Simulation summary

Task: estimate the DFT-r2SCAN result for Zn3InAlSe3S3 (P1).
Answer: density ρ 4.357 g/cc, nearest-neighbor distance averaged over all atoms 2.359 angstrom, unit-cell edge length a 6.794 angstrom, unit-cell parameter b 6.829 angstrom, unit-cell parameter c 7.448 angstrom and average distance from Se to its 3 nearest neighbors 2.457 angstrom

Task: estimate the DFT-r2SCAN result for hexagonal elemental rhodium (#194) (-1% equibiaxial strain in (0001)).
Answer: volume 13.5 Å³/atom
In the lab, unstrained Rh (Fm-3m) shows a volume of 13.75 Å³/atom (diffraction).

Task: estimate the DFT-PBEsol result for rhombohedral Ga5PAsSb3 (#160) (-0.8% equibiaxial strain in (10-10)).
Answer: volume 25.4 Å³/atom

Q: What does DFT-r2SCAN give for tetragonal intermetallic Ba2Sr2Zn (#123)?
A: The formation energy per atom is -0.02 eV atom⁻¹.

Q: What does MS1 give for rhombohedral sodium ruthenium fluoride (NaRuF6) (#148) (+1% biaxial strain parallel to (0001), zero out-of-plane strain)?
A: The magnetization M is 0.38 Bohr magnetons per atom.

Task: estimate the DFT-PBEsol result for cubic intermetallic HfPtNiZn (#216) (-1% equibiaxial strain in (111)).
Answer: DOS near E_F (about ±0.2 eV) 0.556 states/eV per atom, Fermi-surface average of v_F 5.095 10⁵ m/s, energy difference ΔE with respect to the unstrained lattice 2.289 meV/atom and avg. in-plane stress (+ = tension) -2.301 GPa

Q: What does DFT-r2SCAN give for cubic intermetallic NbOsBi (#216)?
A: The formation energy per atom is 0.00 eV atom⁻¹.

Task: estimate the DFT-HSE06 result for Cd2Ni3Si (R-3m) (remark: without LO-TO splitting).
Answer: highest optical phonon frequency at Γ 366 1/cm